At the PBE level, Al substituting for Hg (site 4 of 4) in Hg3SSeBr2 (C2) (8.33% Al) shows a lattice parameter a of 13.19 Å, a unit cell dimension b of 10.22 Å, a lattice parameter c of 9.012 Å, a mean dopant–neighbour distance over the 2 closest atoms of 2.316 Å and a ΔV_atom/V_atom of 3.088 %. At the rev-vdW-DF2 level, NbMoTe4 (P-6m2) (with +2.4% equibiaxial strain applied parallel to (0001)) shows a lattice parameter a of 3.690 Å and a lattice parameter c of 13.69 Å. According to PBE, Sc2InAlN4 (C2/m) has a lattice parameter a of 10.33 Å, a unit cell dimension b of 3.174 Å, a lattice parameter c of 5.517 Å, a volumetric mass density of 5.375 g/cm3, a mean distance to the closest neighbouring atom of 2.175 Å and a cell angle beta (conventional cell) of 100.6 deg. At the PBEsol level, hexagonal Na3Sb shows a lattice parameter a of 5.309 Å and a lattice parameter c of 9.441 Å. As measured, Na3Sb (P63/mmc) has a = 5.366 Å. At the r²SCAN+D3(BJ) level, Mo2SSe2Te (P3m1) shows a lattice parameter a of 3.323 Å and a lattice parameter c of 26.23 Å. According to PBEsol, Ga on the Al site (GaAl) (4-fold site) in Al2CS (P3m1) (1/18 substitution) has a lattice parameter a of 3.439 Å, a lattice parameter c of 6.033 Å and a ΔV_atom/V_atom of 0.221 %. According to PBE+D3(BJ), BiSbSTe2 (C2/m) has a lattice parameter a of 20.27 Å, a unit cell dimension b of 4.188 Å, a lattice parameter c of 7.242 Å, a volumetric mass density of 6.696 g/cm3, a mean distance to the closest neighbouring atom of 2.867 Å and a cell angle beta (conventional cell) of 94.31 deg. At the PBE level, C on the N site (CN) in HfMoN2 (P-6m2) (25% C-doped) shows a lattice parameter a of 3.013 Å, a lattice parameter c of 5.570 Å, a mean dopant–neighbour distance over the 6 closest atoms of 2.216 Å and a ΔV_atom/V_atom of 0.744 %. According to PBEsol, ZrGeO4 (Cmmm) has a lattice parameter a of 6.538 Å, a unit cell dimension b of 6.677 Å, a lattice parameter c of 3.057 Å, a volumetric mass density of 5.670 g/cm3, a mean distance to the closest neighbouring atom of 1.942 Å and an average distance from Zr to its 6 nearest neighbors of 2.076 Å. At the PBE+D3(BJ) level, Sc2Te3 (R-3m) shows a lattice parameter a of 4.063 Å, a lattice parameter c of 29.84 Å, a volumetric mass density of 5.519 g/cm3, a mean distance to the closest neighbouring atom of 2.859 Å and a mean interlayer distance of 9.946 Å. In the lab, Sc2Te3 (phase not stated) shows a density of 5.29 g/cm³. At the r2SCAN level, WMo3C4 (P6_3/mmc) shows a lattice parameter a of 5.833 Å and a lattice parameter c of 5.704 Å. According to PBEsol, C on the B site (CB) in Fe2AlB2 MAB phase (10% C-doped) has a lattice parameter a of 2.872 Å, a unit cell dimension b of 11.01 Å, a lattice parameter c of 2.802 Å, a mean dopant–neighbour distance over the 2 closest atoms of 1.655 Å and a ΔV_atom/V_atom of -0.379 %. According to PBEsol, cubic BaTiO3 has a lattice parameter a of 3.970 Å, a volumetric mass density of 6.189 g/cm3, a mean distance to the closest neighbouring atom of 2.149 Å and an average distance from Ti to its 6 nearest neighbors of 1.985 Å. As measured, BaTiO3 (Pm-3m) has a = 3.98 Å (E2_1 (perovskite type)) and a density of 6.017 g/cm³ (cubic, above 393 K). At the PBE level, a 2D sheet of Sb2Se2Te (at an in-plane biaxial strain of +1.5%) shows a lattice parameter a of 4.209 Å and a thickness excluding van der Waals radii of 6.892 Å. At the r2SCAN level, Sb on the Hg site (SbHg) (next to 1 S and 3 Se) in Hg2SSe (P3m1) (1/16 substitution) shows a lattice parameter a of 4.270 Å, a lattice parameter c of 14.33 Å, a mean dopant–neighbour distance over the 4 closest atoms of 2.779 Å and a ΔV_atom/V_atom of 1.814 %. At the PBEsol level, In2Ga2Se3Te (Fmm2) shows a lattice parameter a of 6.370 Å, a unit cell dimension b of 11.41 Å, a lattice parameter c of 11.28 Å, a volumetric mass density of 5.946 g/cm3, a mean distance to the closest neighbouring atom of 2.652 Å and an average distance from Te to its 2 nearest neighbors of 2.639 Å. According to PBEsol, Ba3CaRu2O9 (P-3m1) has a lattice parameter a of 5.756 Å and a lattice parameter c of 7.080 Å. At the PBEsol level, Ru on the Fe site (RuFe) in ilmenite (TiFeO3) (1/8 substitution) shows a lattice parameter a of 5.020 Å, a lattice parameter c of 13.90 Å, a mean dopant–neighbour distance over the 6 closest atoms of 2.057 Å and a ΔV_atom/V_atom of 0.331 %. According to r2SCAN, Cu on the Ru site (CuRu) (next to 6 Pt and 6 Ru) in Ru2Pt (R32) (1/16 substitution) has a lattice parameter a of 4.723 Å, a lattice parameter c of 13.12 Å, a mean dopant–neighbour distance over the 12 closest atoms of 2.713 Å and a ΔV_atom/V_atom of -0.303 %. At the r2SCAN level, K2PdC2 (P-3m1) shows a lattice parameter a of 5.113 Å and a lattice parameter c of 5.260 Å. When K2PdC2 (P-3m1) is measured, a = 5.109 Å (295 K, synchrotron powder diffraction). At the r2SCAN level, Ge substituting for Si (site 4 of 8) in WMoSi4 (P2) (1 in 24) shows a lattice parameter a of 4.593 Å, a unit cell dimension b of 7.957 Å, a lattice parameter c of 6.604 Å, a mean dopant–neighbour distance over the 10 closest atoms of 2.647 Å and a ΔV_atom/V_atom of 0.540 %. According to r2SCAN, Ga substituting for Co in CoAl2O4 (Fd-3m) (1 in 8) has a lattice parameter a of 8.092 Å, a mean dopant–neighbour distance over the 4 closest atoms of 1.866 Å and a ΔV_atom/V_atom of 0.042 %. At the PBEsol level, body-centered cubic Ag3PO4 shows a lattice parameter a of 5.979 Å. When it is measured, a = 6.01 Å (H2_1, diffraction). According to PBEsol, CdHg3Se4 (P-42m) (with -0.5% equibiaxial strain applied parallel to (001)) has a lattice parameter a of 6.102 Å and a lattice parameter c of 6.167 Å. At the PBEsol level, O on the N site (ON) in rock-salt AlN (1/16 substitution) shows a lattice parameter a of 4.076 Å, a mean dopant–neighbour distance over the 6 closest atoms of 2.095 Å and a ΔV_atom/V_atom of 2.013 %. According to PBE+D3(BJ), Pt3Te2 (I4/mmm) has a lattice parameter a of 3.541 Å, a lattice parameter c of 16.41 Å, a volumetric mass density of 13.57 g/cm3, a mean distance to the closest neighbouring atom of 2.651 Å and a mean interlayer distance of 8.203 Å. According to r2SCAN, Bi on the Sn site (BiSn) (site 1 of 2) in MgCdSn2O6 (R3) (1/8 substitution) has a lattice parameter a of 5.428 Å, a lattice parameter c of 14.47 Å, a mean dopant–neighbour distance over the 6 closest atoms of 2.226 Å and a ΔV_atom/V_atom of 1.899 %. At the r2SCAN level, In substituting for Cd in CdZn5STe5 (P3m1) (1 in 4) shows a lattice parameter a of 4.285 Å, a lattice parameter c of 21.31 Å, a mean dopant–neighbour distance over the 4 closest atoms of 2.871 Å and a ΔV_atom/V_atom of 0.572 %. At the r²SCAN+D3(BJ) level, As on the Se site (AsSe) (site 2 of 2) in MoSeS (P-3m1) (1/12 substitution) shows a lattice parameter a of 3.236 Å, a lattice parameter c of 25.16 Å, a mean dopant–neighbour distance over the 3 closest atoms of 2.515 Å and a ΔV_atom/V_atom of -0.572 %. According to PBEsol, Hg on the In site (HgIn) in a sheet of InTe (1/18 substitution) has a lattice parameter a of 4.312 Å, a thickness excluding van der Waals radii of 5.571 Å, a mean dopant–neighbour distance over the 4 closest atoms of 2.798 Å and a change in the in-plane area per atom of 1.077 %. At the PBE level, Te on the S site (TeS) in cubic PdS2 (1/16 substitution) shows a lattice parameter a of 6.011 Å, a mean shortest interatomic distance from the doping site of 2.413 Å and a ΔV_atom/V_atom of 2.859 %. At the PBEsol level, Ga on the Al site (GaAl) (next to 8 Al and 4 Cu) in CuAl3 (C2/m) (2.08% Ga-doped) shows a lattice parameter a of 9.038 Å, a unit cell dimension b of 2.794 Å, a lattice parameter c of 4.757 Å, a mean dopant–neighbour distance over the 12 closest atoms of 2.786 Å and a ΔV_atom/V_atom of -0.085 %.